Cs1 Na2 S1 Sb1 Se3 [Cm] by PET-OMat-S (machine-learned potential) => modulus of rigidity (Hill average) 7.62 GPa, VRH Young's modulus 19.77 GPa, highest Gamma-point phonon wavenumber of the calculated cell 347.5 cm⁻¹, alloy formation enthalpy from the I$\bar{4}$2m parent compounds CsNa$_2$SbSe$_4$ and CsNa$_2$SbS$_4$ 1.172 meV atom⁻¹, Poisson's ratio (Voigt–Reuss–Hill average) 0.297, v$_L$ (polycrystal) 2.760 km/s
C1 Si5 [Cm] by r²SCAN+SOC => volume 16.8 Å3/atom
Ca4 Cl1 I1 N2 [P$\bar{6}$m2], uniaxial strain ε = -3% along [11$\bar{2}$0] by evGW@r²SCAN => calculated direct band gap 4.158 eV
Co1 Cu1 Mn3 Zr1 [R3m] by PBEsol => formation enthalpy -0.03 eV per atom
Ca1 Te3 Y2 [P$\bar{3}$m1] by vdW-DF-C09 => formation enthalpy -1.55 eV per atom
Au1 Cu1 O4 Pb2 [P4/mmm] by HSE06 (remark: without LO-TO splitting) => highest-frequency Γ mode without LO–TO splitting 676 cm⁻¹
Ni4AgAl5 [P4/mmm] by AM05 => formation enthalpy -0.56 eV per atom
La2PdIrIn4 [Amm2] by optB88-vdW => average DOS within approximately ±0.2 eV of the Fermi level 0.662 states/eV per atom
Sr2SSe [R-3m] by optB88-vdW => calculated direct band gap 2.986 eV
BaCa [P4/mmm] by r²SCAN => in-plane ρλ product 24.95 10⁻¹⁶ Ω m², c-axis resistivity scaling figure of merit (ρ$_{0λ}$) 24.40 10⁻¹⁶ Ω m²
Ba1 La1 Na1 S3 [Cmcm] by PBEsol => m$_h$* (harmonic average over directions) 1.044 mₑ, highest Gamma-point phonon wavenumber of the calculated cell 304.9 cm⁻¹
H1 Rh1 S2 [Pmn2$_1$] by PET-OMAD-S+D3(BJ) (machine-learned potential) => modulus of rigidity (Hill average) 32.19 GPa, VRH Young's modulus 80.92 GPa, Poisson's ratio (Voigt–Reuss–Hill average) 0.257
face-centered cubic Pt, +3% strain along [111], no Poisson relaxation by HSE06 => average DOS within approximately ±0.2 eV of the Fermi level 1.371 states/eV per atom, mean Fermi speed 5.141 10⁵ m/s
Fe1 Ga3 Ir1 Ti3 [P$\bar{6}$] by PBEsol => formation enthalpy -0.58 eV per atom
Cs2 Mg2 S4 Sr1 [C2/m], biaxial ε$_∥$ = +0.8%, (001) plane by HSE06 => length of lattice vector a 16.49 angstrom, lattice parameter b 4.287 angstrom, c 8.182 angstrom, density ρ 3.226 g cm⁻³, mean nearest-neighbor separation 2.744 angstrom, minimum first-shell coordination distance d$_{min}$ of S 2.389 angstrom
Cs2AgAs [Cmcm], +3% biaxial strain in the (001) plane by r²SCAN => strain-induced change in total energy 6.107 meV atom⁻¹, average of the two in-plane principal stresses (tension taken as positive) 0.831 GPa
Ga1 In1 N4 Sc2 [Amm2], -3.6% strain along [100], no Poisson relaxation by r²SCAN => strain-induced change in total energy 15.32 meV atom⁻¹, stress along the uniaxial loading direction (positive for tension) -9.760 GPa
As1 Ba1 Br1 Mg1 [P4/nmm], biaxial ε$_∥$ = +1%, (110) plane by PBEsol => volume 28.7 Å3/atom
Ag1 Pt2 Zr1 [I4/mmm] by r²SCAN => formation enthalpy -0.81 eV per atom
Ge1 Hf2 [I4/mcm] by PBEsol => volume 18.8 Å3/atom
F6 Fe1 Ge1 [R$\bar{3}$] by PBEsol => polycrystalline transverse sound velocity 2.542 km/s, Debye temperature from elastic constants 358.8 K
Cr3Si-type Mo$_3$Sn by PBEsol+DMFT => largest paramagnetic-state d-shell local moment at long times 0.064 μB, maximum equal-time d-shell moment 1.767 μB, mass enhancement m*/m 1.120
Ru5 Si4 Ti1 [P4/mmm] by HISS => average DOS within approximately ±0.2 eV of the Fermi level 0.093 states/eV per atom
Ba1 Cu1 La1 O4 [I4mm], (001) in-plane biaxial strain of +3%, no out-of-plane cell relaxation by r²SCAN (remark: doubtful: two programs disagree under PBEsol) => distance from Cu to its farthest first-shell neighbor 2.290 angstrom
Ag4 Ru1 [R$\bar{3}$m] by rMS-RPBEl => formation enthalpy 0.26 eV per atom
Al1 Ru2 Si1 [Fm$\bar{3}$m], +1% strain along [110], no Poisson relaxation by r²SCAN => lowest Γ-point phonon frequency excluding acoustic modes (imaginary reported as negative) 196.8 cm⁻¹
Cd2 Cs1 P2 Rb1 [P4mm], biaxial ε$_∥$ = +1.6%, (001) plane by PET-MAD-S 1.6+D3(BJ) (machine-learned potential) => strain-induced change in total energy 2.611 meV atom⁻¹, average of the two in-plane principal stresses (tension taken as positive) 0.900 GPa
Cd1 O2 S2 Sr2 Zn1 [Cm] by DD-r²SCANH => calculated E$_{gap}$ 4.13 eV
Ba1 F6 Ni1 Zn1 [P312] by TPSS (remark: doubtful: it includes the strain energy of another functional's geometry) => formation enthalpy -2.67 eV per atom
4H-SnS$_2$, biaxial ε$_∥$ = +1.5%, (0001) plane by GW (G₀W₀@PBE) => calculated direct band gap 2.333 eV [expt.: unstrained SnS2 (CdI2 type (C6), P-3m1): smallest direct gap 2.88 eV (direct transition, optical absorption)]
Al1 Cl8 In1 Y2 [P$\bar{1}$] by DSH => calculated direct band gap 4.242 eV
TiO [P-62m], -0.8% biaxial strain in the (10-10) plane by r²SCAN => c 2.845 angstrom, density ρ 5.224 g cm⁻³, mean nearest-neighbor separation 2.001 angstrom, minimum first-shell coordination distance d$_{min}$ of Ti 1.956 angstrom, distance from Ti to its farthest first-shell neighbor 2.092 angstrom, lattice strain perpendicular to the (10$\bar{1}$0) planes 0.553 % [expt.: unstrained TiO (NaCl structure, Fm-3m): density 4.93 g/cm³ (about 16% of lattice sites vacant); unstrained TiO (P-62m): a = 4.994, c = 2.877 Å (single crystal, X-ray diffraction)]